Computed values

[SOGGA11] wolframite-type NiMoO4 (No. 13): maximum spin magnetic moment on a single atom = 1.552 Bohr magnetons; vs measured: NiMoO4 (C2/m): ordered moment 1.45 μB (for Ni, 1.5 K, neutron powder diffraction)
[HISS] Br2 Cl4 K2 Mn1 (101) surface (No. 139), slab thickness = 17.0 Å: maximum spin magnetic moment on a single atom = 3.469 Bohr magnetons
[HSE03] ErSCl (Pmmn): maximum spin magnetic moment on a single atom = 2.989 Bohr magnetons
[HISS] Cu1 Gd3 O6 (110) surface (No. 2), slab thickness = 11.8 Å: maximum spin magnetic moment on a single atom = 6.918 Bohr magnetons
[r2SCAN] O7 Si2 V2 (No. 227): maximum spin magnetic moment on a single atom = 1.687 Bohr magnetons
[HSEsol] Cr1 Gd1 O4, (110)-oriented slab, around 10 Å in thickness: maximum spin magnetic moment on a single atom = 6.864 Bohr magnetons
[HSE12s] P1 S4 V1 (No. 12), freestanding sheet, N = 2 layers: maximum spin magnetic moment on a single atom = 1.852 Bohr magnetons
[SCAN+rVV10] orthorhombic CuGeO3 (Pmma) (remark: not the ground state): maximum spin magnetic moment on a single atom = 0.711 Bohr magnetons
[PBEsol+U] Ba1 Mo1 Ni1 O6 Sr1 (No. 216): maximum spin magnetic moment on a single atom = 1.783 Bohr magnetons
[r2SCAN] CaNi2F6 (C2/m): maximum spin magnetic moment on a single atom = 1.756 Bohr magnetons, median optical transition energy = 13.36 eV
[GAM] Al1 Co1 Mn2 (No. 216): maximum spin magnetic moment on a single atom = 3.581 Bohr magnetons
[HSE06] inverse trirutile Cr2WO6 (P42/mnm), (100) surface, 6.8 Å film (remark: not the ground state): maximum spin magnetic moment on a single atom = 2.580 Bohr magnetons